| Formula | Symmetry | Functional | Remark | Result | experiment |
|---|---|---|---|---|---|
| Ga5Al3Se6S2 | P3m1 | SevenNet-0+D3(BJ) (machine-learned potential) | - | elastic stiffness coefficient c44 6.47 GPa; Hill-averaged Poisson ratio 0.285 | - |
| rock-salt zirconium(III) nitride | Fm-3m | revPBE | - | elastic stiffness coefficient c44 119.5 GPa; Hill-averaged Poisson ratio 0.246; longitudinal acoustic velocity (polycrystalline average) 7.841 km s⁻¹; v_t (polycrystal) 4.548 km s⁻¹; Debye temperature Θ_D from the average sound velocity 651.7 K | C44 138 GPa (295 K, neutron scattering), Poisson's ratio 0.22 (sound velocity), Debye temperature 515 K (B1, calorimetric, computed per mole of metal atoms, not per mole of all atoms, low-temperature specific heat) |
| MgCo7O8 | P3m1 | rigid-ion Morse (force field) | not the ground state | elastic stiffness coefficient c44 39.99 GPa; Hill-averaged Poisson ratio 0.370; longitudinal acoustic velocity (polycrystalline average) 5.746 km s⁻¹; v_t (polycrystal) 2.606 km s⁻¹; Debye temperature Θ_D from the average sound velocity 382.2 K | - |
| CoPd2Fe | P4/mmm | EAM (force field) | - | elastic stiffness coefficient c44 91.19 GPa; Hill-averaged Poisson ratio 0.357; longitudinal acoustic velocity (polycrystalline average) 5.082 km s⁻¹; v_t (polycrystal) 2.397 km s⁻¹; Debye temperature Θ_D from the average sound velocity 339.2 K | - |
| CoTi2 | Fm-3m | GGA-PBE | - | elastic stiffness coefficient c44 1.59 GPa; Hill-averaged Poisson ratio 0.447 | - |
| L12 NbIr3 | - | GGA-PBE | - | elastic stiffness coefficient c44 246.8 GPa; Hill-averaged Poisson ratio 0.233; longitudinal acoustic velocity (polycrystalline average) 5.662 km s⁻¹; v_t (polycrystal) 3.340 km s⁻¹; Debye temperature Θ_D from the average sound velocity 446.0 K | - |
| Al3Sb2P | I-4m2 | PET-OMat-S (machine-learned potential) | - | elastic stiffness coefficient c44 40.90 GPa | - |
| Heusler LiAg2In | Fm-3m | GGA-PBEsol | - | elastic stiffness coefficient c44 46.59 GPa; Hill-averaged Poisson ratio 0.374 | - |